DFT-PBEsol gives the (10-10) face of YAgSi [#189] (18.0 Å thick layer) a work function φ of 2.97 eV.

PBE0@PBE gives InP a calculated direct gap Eg,dir of 1.796 eV. As measured, it has a band gap of 1.42 eV (zincblende).

DFT-PBE gives the (10-10) surface of Hf5ZrN6 [P-62m] (14.2 Å film) a surface energy per unit area of 2.52 J m-2.

DFT-PBEsol gives Sn_Al (site 1 of 2) in ordered Ga0.6Al0.4N [#8] (1 in every 6 substituted) a unit-cell parameter a of 10.55 Å, a cell length b of 3.184 Å, a unit cell dimension c of 7.793 Å, an average distance from the dopant site to its 4 nearest neighbors of 2.095 Å and a relative change in volume per atom of 3.606 %.